First-principles data

| Formula | Space group | System | Functional | Calculated band gap [eV] | experiment |
|---|---|---|---|---|---|
| As2Ga5Sb3 | R3m | -1.5% uniaxial strain along [0001] | PBE | 0.00 | - |
| FeLi2P2S6 | P312 | +1.5% biaxial strain in the (0001) plane | PBE | 0.00 | - |
| lithium silver chloride (LiAgCl2) | R-3m | -1% uniaxial strain along [0001] | r2SCAN | 3.15 | - |
| cadmium zinc chloride (CdZnCl4) | C2/m | +2.4% biaxial strain in the (100) plane, other dimensions held | PBE+D3(BJ) | 3.46 | - |
| CdZnO2 | P3m1 | on the lattice of MgZnO2 | revPBE+D3 | 0.21 | - |
| Ca5ZnO6 | P-6m2 | - | HSE06@PBE | 3.78 | - |
| Bi2Cl8S2Zn3 | C2/m | -1% biaxial strain in the (001) plane | PBE+D3(BJ) | 2.70 | - |
| trigonal Se | P3221 | - | revPBE+D3(BJ) | 0.35 | band gap = 1.84 eV (gray, helical chains) |
| AgLiClBr | P3m1 | +3% biaxial strain in the (10-10) plane | GW (G0W0@PBE) | 3.90 | - |
| cubic BaZrO3 | Pm-3m | started as R3m | GW (G0W0@PBE) | 4.59 | band gap = 5.0 eV (perovskite, powder, optical spectroscopy) |
| aluminum sulfide (Al2S3) | R-3 | - | r2SCAN | 2.71 | Al2S3 (α, P61): band gap = 4.1 eV (300 K) |
| WS2 | - | sheet, +2% biaxial strain in its plane | HSE06@PBE | 1.89 | - |
| wurtzite ZnS | P63mc | - | revPBE | 2.07 | band gap = 3.91 eV (2H, 2 K, gap at Gamma) |
| magnesium zinc oxide (MgZnO2) | P-6m2 | -1.5% biaxial strain in the (10-10) plane, other dimensions held | HSE06@PBE | 3.09 | MgZnO2 (alloy, P63mc): band gap = 4.5 eV (film) |
| lithium niobium tantalum oxide (Li2NbTaO6) | R3 | - | PBE | 4.10 | - |
| Zr-Al compound ZrAl | P4/mmm | -0.8% uniaxial strain along [001] | vdW-DF-C09 | 0.00 | unstrained ZrAl (Cmcm): band gap = 0 eV (metallic, no gap) |